First-principles data

ReSeTe [P-1, #2]
functional: rVV10
wavenumber of the lowest-lying optical phonon at the Brillouin zone centre (negative if imaginary): 92.96 1/cm

LaYbH2O4 [Pm]
functional: TPSS
CBM effective mass: 0.50 mₑ

Pd13Tl9 [P-3m1, #164], neutral V_Pd (site 1 of 4), 44-atom cell, Tl-rich growth conditions
functional: LDA
remark: doubtful: it includes the strain energy of another functional's geometry
ΔEf: 0.98 eV

Cu3NbO8Ta [P1, #1]
functional: HSE06
remark: not the ground state
bulk modulus B0: 117 GPa

lanthanum diselenide (LaSe2) [C2/m, #12]
functional: PBEsol0
calculated max. energy gap near EF: 2.617 eV
calculated HOMO-LUMO energy gap ΔEHL: 2.617 eV
lab value: LaSe2 (P21/c): band gap = 1.06 eV (film, optical transmission)

Ba3LiO9Ru2 [P-3m1, #164], neutral V_Ba (site 2 of 2), supercell of 30 atoms
functional: PBEsol
density of states N(E) averaged over approximately EF ± 0.4 eV: 0.607 states/eV per atom

F2O6P2Zr [P-3m1, #164]
functional: SevenNet-l3i5+D3(BJ) (machine-learned potential)
elastic stiffness c44: 21.56 GPa
polycrystalline Poisson's ratio ν (Hill average): 0.194

Gd2Tl [P6_3/mmc, #194]
functional: PBEsol
density of states N(E) averaged over approximately EF ± 0.2 eV: 1.023 states/eV per atom
spin polarisation in the vicinity of the Fermi level: 34.82 %
maximum site-projected spin moment: 7.454 μ_B

chalcopyrite zinc germanium arsenide, Si_Zn, substituted fraction x = 1/16
functional: PBEsol
remark: doubtful
substitution energy E_sub: 1.42 eV

Cs3RbPd2H8 [P-4]
functional: mBEEF
formation energy per atom: -0.39 eV per atom

Cr2ZnC [R-3m], (11-20) surface, 8.4 Å film
functional: r²SCAN
magnetic moment per atom: 1.10 μ_B/atom

Se7TeTi2Zr2 [Pm, #6]
functional: MACE-MPA-0 (machine-learned potential)
remark: doubtful: it includes the strain energy of another functional's geometry
formation energy per atom: -1.16 eV per atom

Ag2BaIn2Mg [C2/m, #12], Sr_Ba, substituted fraction x = 1/4
functional: HSE06
remark: doubtful: it includes the strain energy of another functional's geometry
substitution energy E_sub: 0.15 eV

CaNiSi2 [Cmcm, #63], (001) surface, slab thickness = 5.8 Å
functional: HSE06
remark: doubtful
density of states N(E) averaged over approximately EF ± 0.2 eV: 0.405 states/eV per atom

SrGeN2 [P21/c], (001) surface, 5.2 Å film
functional: HSE12s+SOC
E_vac − E_CBM: 1.56 eV

anti-NiAs-type niobium nitride
functional: r²SCAN
density of states N(E) averaged over approximately EF ± 0.4 eV: 0.192 states/eV per atom

Nb8V2Mo, (100) film, about 8 Å thick (on the ordered crystal's own axes), with Ta for the outermost V
functional: r²SCAN
density of states N(E) averaged over approximately EF ± 0.2 eV: 1.039 states/eV per atom

AgSnY, (10-10) slab, t ≈ 8 Å, outermost Ag atoms replaced with Au
functional: SOGGA
electron work function: 4.63 eV

LaRhP [I41md], (110) surface, 7.2 Å film
functional: MS-PBEl
density of states N(E) averaged over approximately EF ± 0.2 eV: 0.461 states/eV per atom

F6PdSb [Fm-3m, #225], (001) surface, slab thickness = 12.5 Å
functional: HSE06
remark: doubtful: it includes the strain energy of another functional's geometry
surface energy γ: -0.13 J/m²

CoFe2 [P-3m1, #164], (11-20) surface, slab thickness = 7.9 Å
functional: r²SCAN
magnetic moment per atom: 2.47 μ_B/atom

Co8Ga [I4/mmm, #139], (001) surface, slab thickness = 5.2 Å
functional: PBEsol
surface energy γ: 2.81 J/m²

RuTi2W [P4/mmm, #123]
functional: optB88-vdW
density of states N(E) averaged over approximately EF ± 0.2 eV: 0.792 states/eV per atom
mean Fermi speed: 4.997 10⁵ m/s

BaNiAuP [P4/nmm], (100) surface, 7.7 Å film
functional: PBEsol
electron work function: 3.47 eV

Ag3Ta [P4/mmm, #123]
functional: EAM (force field)
remark: doubtful: the cell and its end members may not have kept one structure
ΔE_mix vs. Im-3m Ta and Im-3m Ag: 283.7 meV per atom

HfN4Ti4 [I4/m, #87], neutral Ti_Hf, 36-atom host supercell, chemical potentials taken from the elemental phases
functional: PBEsol
ΔEf: -0.25 eV

HNi2 [P-3m1, #164], (10-10) surface, slab thickness = 10.9 Å
functional: PBEsol
density of states N(E) averaged over approximately EF ± 0.2 eV: 1.283 states/eV per atom
spin polarisation in the vicinity of the Fermi level: -56.93 %
maximum site-projected spin moment: 0.464 μ_B

Ga2SSi [I-42d, #122], (110) surface, slab thickness = 7.8 Å
functional: r²SCAN
E_vac − E_CBM: 3.98 eV

Al2In5Sb6Si [P1, #1], middle pair
functional: r²SCAN+D3(BJ)
calculated max. energy gap near EF: 0.761 eV
calculated HOMO-LUMO energy gap ΔEHL: 0.000 eV

barium disilicide (BaSi2) [P6/mmm, #191], Pd_Si, substituted fraction x = 1/24
functional: PBEsol
density of states N(E) averaged over approximately EF ± 0.4 eV: 0.468 states/eV per atom

Al5Co2Ni2Ru [P4mm, #99]
functional: HSE06
remark: doubtful: it includes the strain energy of another functional's geometry
formation energy per atom: -0.68 eV per atom

Co2Ni5Pd2 [C2/m, #12]
functional: SevenNet-0 (machine-learned potential)
isotropic shear modulus μ (Hill approximation): 62.32 GPa
VRH-averaged elastic modulus E: 170.4 GPa
highest phonon frequency at q = 0 for the cell used in the calculation: 266.6 1/cm
polycrystalline Poisson's ratio ν (Hill average): 0.367
isotropic aggregate VP: 5.551 km/s
transverse sound velocity vt of the polycrystalline aggregate: 2.543 km/s